Mo3Al [Immm], +4.5% shear strain between [010] and [001] by LDA → density of states N(E) averaged over approximately E_F ± 0.2 eV 0.726 states/eV per atom, average electron speed at the Fermi level 3.871 10⁵ m/s, strain energy per atom 7.367 meV per atom, τ 3.497 GPa
Ga2AlNAs2 [Imm2] by PBEsol → ΔH_f -0.31 eV/atom
monoclinic hafnium tungsten oxide (HfWO5) [Pm, monoclinic], +2.4% shear strain between [010] and [001] by HSE06@PBE → theoretical electronic band gap 3.32 eV
rhombohedral aluminum carbide, -3% biaxial strain in the (0001) plane by PBE → cell volume per atom 11.1 Å3/atom [measured: unstrained Al4C3 (R-3m): volume = 11.42 Å³/atom (diffraction)]
tetragonal copper gallium sulfide [P4/mmm, tetragonal] by PBEsol → ΔH_f -0.39 eV/atom
WMoO6 [Pmm2], +1% biaxial strain in the (010) plane by PBE → lattice parameter a 3.829 Å, cell parameter along the b axis 7.508 Å, lattice parameter c 4.081 Å, mass per unit volume 5.319 g/cm^3, average nearest-neighbour interatomic distance 1.827 Å, minimum distance from Mo to its nearest neighbors 1.715 Å
tetragonal lead tin zinc sulfide (Pb3Sn2ZnS6) [P4mm, tetragonal] by PET-OMat-S (machine-learned potential) → cell volume per atom 25.3 Å3/atom
cubic double perovskite Ba2ScTaO6 by HSE06 → theoretical direct gap E_g,dir 4.675 eV [measured: band gap = 4.66 eV (powder, diffuse reflectance)]
rhombohedral gallium fluoride, on the lattice of AlF3 by PBE (remark: without LO-TO splitting) → highest Γ-point phonon frequency 639 cm^-1
monoclinic scandium indium nitride (ScInN2) [Cm, monoclinic], -1.5% uniaxial strain along [010] by PET-MAD-S 1.6+D3(BJ) (machine-learned potential) → cell volume per atom 11.7 Å3/atom
orthorhombic magnesium germanium nitride, -1.5% biaxial strain in the (001) plane by PBE → harmonic mean of the directional hole effective masses 0.639 m0, strain energy per atom 5.868 meV per atom, avg. in-plane stress (+ = tension) -5.182 GPa
indium monoselenide, freestanding sheet, +2.4% uniaxial strain in its plane, at right angles to a shortest lattice vector by PBE0@PBE → VBM depth below vacuum 6.71 eV